At the MACE-MPA-0 (machine-learned potential) level, Rb2SeCl4I2 [I4/m] shows a wavenumber of the lowest-lying optical phonon at the Brillouin zone centre (negative if imaginary) of 26.65 cm-1. At the DFT-r2SCAN level, half-Heusler ZrCoSb [F-43m] shows an atomic volume of 18.6 Å3/atom. Experimentally, Ba2YTaO6 (Fm-3m) has a band gap of 4.6 eV (powder, diffuse reflectance). According to WC, tetragonal Ba2YTaO6 has a computed Eg (direct) of 3.528 eV. According to DFT-PBEsol, Sc3In2Al2N7 [R-3m] has an atomic volume of 10.7 Å3/atom. At the MACE-MPA-0 (machine-learned potential) level, TaNbMoAu [F-43m] shows an atomic volume of 17.2 Å3/atom. At the DFT-r2SCAN level, W2N [P63/mmc] (+1.6% biaxial strain in the (0001) plane, other dimensions held) shows a DOS within ~0.2 eV of EF of 0.619 states/eV per atom, a strain energy of 16.48 meV per atom and a half-trace of the in-plane stress tensor (compression negative) of 13.06 GPa. At the revPBE0+SOC level, MgTiF6 [R-3] shows an atomic volume of 14.6 Å3/atom. At the HISS level, Nb2Ta4Mo3 [P-3m1] shows a DOS within ~0.2 eV of EF of 0.767 states/eV per atom. Experimentally, unstrained ZrSiO4 (I41/a) has a volume of 10.09 Å³/atom (diffraction). At the DFT-r2SCAN level, reidite (ZrSiO4) [I41/a] (+2.4% biaxial strain in the (001) plane) shows an atomic volume of 10.1 Å3/atom. At the DFT-r2SCAN level, TiCu2Pd [P4/mmm] shows a total magnetic moment per atom of 0.41 μB/atom. At the DFT-HSE06 level, ordered Ta0.4Nb0.6N [P-6m2] shows a DOS within ~0.2 eV of EF of 0.027 states/eV per atom. When LiNb3O8 (P21/c) is measured, the static permittivity is 34. According to DFT-r2SCAN, LiNb3O8 [C2/c] has an εs of 30.1. According to sX-LDA, Sn5Ge4Si3 [P3m1] has a computed bandgap energy of 0.00 eV. At the DFT-PBEsol level, ZnIr2Sn2 [P-3m1] shows an E_f of -0.20 eV atom⁻¹. At the DFT-r2SCAN level, BaSi2 [P63/mmc] (in the unit cell of SrSi2) shows an avg. NN distance rNN of 2.651 Å and a mean distance between the barium site and the 12 closest atoms of 3.432 Å. At the PBE0+SOC level, Cs2CaH2F2 [I4/mmm] shows a computed Eg (direct) of 5.274 eV, a VRH shear modulus G of 13.76 GPa, an E_VRH of 34.41 GPa, a c11 of 60.67 GPa, a c12 of 15.98 GPa and a c13 of 9.32 GPa. At the DFT-PBEsol level, CaZnO2 [Cmcm] shows a direction-averaged hole mass mh (harmonic mean) of 1.106 m₀. At the DFT-r2SCAN level, wurtzite AlSb shows an E − EZB of 8.08 meV per atom. At the DFT-PBEsol level, AlNiP [P4/nmm] shows a basal-plane resistivity scaling figure of merit (ρ0λ) of 49.01 10⁻¹⁶ Ω m², a (ρλ)_c of 47.75 10⁻¹⁶ Ω m², a Voigt-Reuss-Hill Poisson ratio ν_VRH of 0.370, a longitudinal sound speed in the polycrystalline material of 6.269 km s⁻¹, a polycrystalline shear wave velocity of 2.851 km s⁻¹ and a Debye temperature derived from elastic moduli of 407.2 K. At the DFT-r2SCAN level, AgCd2AlTe4 [I-42m] shows an atomic volume of 32.9 Å3/atom. At the DFT-PBEsol level, Ga2S2Se [Imm2] shows a computed bandgap energy of 0.56 eV. According to HISS, Hf3Al2B4 [R32] (+1.6% uniaxial strain along [1-100], other dimensions held) has a DOS within ~0.2 eV of EF of 0.108 states/eV per atom, a strain energy of 3.719 meV per atom and a uniaxial stress (tension positive) of 6.039 GPa. According to PBEsol0, Na2SnGeCl6 [R3] has a computed bandgap energy of 5.26 eV. At the DFT-PBEsol level, Ca2RuH6 [Fm-3m] shows an εs of 11.6. According to DFT-r2SCAN, BaGa2O4 [P6322] (on the lattice of BaAl2O4) has a computed bandgap energy of 3.74 eV. According to PET-OMat-S (machine-learned potential), Zn3S2Se [P31m] has an E_f of -0.77 eV atom⁻¹. At the SevenNet-0 (machine-learned potential) level, Ag4CuIn [P3m1] shows a VRH shear modulus G of 16.44 GPa, an E_VRH of 46.20 GPa, a c11 of 98.22 GPa, a c12 of 74.41 GPa, a c13 of 66.22 GPa and a c33 of 123.7 GPa. At the DFT-r2SCAN level, orthorhombic CsPbBr3 (remark: without LO-TO splitting) shows a highest optical phonon frequency at Γ of 148 cm-1. At the MACE-MPA-0 (machine-learned potential) level, ScAgPdIn [I-4m2] (in the unit cell of ScIrPdIn) (remark: without LO-TO splitting) shows a highest optical phonon frequency at Γ of 228 cm-1. At the SCAN+rVV10 level, Ba2In2O5 [P4/mmm] shows a direction-averaged hole mass mh (harmonic mean) of 0.742 m₀. According to DFT-r2SCAN, MgSc2SiO6 [I4/m] has a computed Eg (direct) of 3.282 eV. At the MACE-MPA-0 (machine-learned potential) level, Ag2PtPd [P4/mmm] shows an atomic volume of 16.6 Å3/atom.